DFT results

At the DFT-PBEsol level, Pb4SnSe5 in I4/mmm shows a mean atomic volume of 28.0 Å³ per atom.

According to SevenNet-l3i5 (machine-learned potential), monoclinic CdHfO3 in #12 has a mean atomic volume of 14.2 Å³ per atom.

According to PET-OMat-S (machine-learned potential), cubic GaAs has a mean atomic volume of 23.8 Å³ per atom. When GaAs (F-43m) is measured, the volume is 22.59 Å³/atom (diffraction).

At the SevenNet-0 (machine-learned potential) level, monoclinic Sn3Si2GeO12 in #3 shows a mean atomic volume of 16.7 Å³ per atom.